## trigonal Hf₂ZrSe₆ [P-31m], at p = 6 GPa
PET-MAD-S 1.6+D3(BJ) (machine-learned potential) results
remark: without LO-TO splitting
highest zone-center phonon: 255 cm⁻¹

## rocksalt scandium mononitride
DFT (PBE) results
remark: without LO-TO splitting
highest zone-center phonon: 289 cm⁻¹
experiment: ScN (Fm-3m): highest zone-centre phonon 340.7 cm⁻¹ (film, spectroscopic ellipsometry)

## cubic NaSr₂O₆Cl [Fm-3m]
DFT (PBEsol) results
remark: without LO-TO splitting
highest zone-center phonon: 695 cm⁻¹

## rhombohedral AlIn₃SbN₃ [R3m]
MACE-MPA-0 (machine-learned potential) results
remark: without LO-TO splitting
highest zone-center phonon: 538 cm⁻¹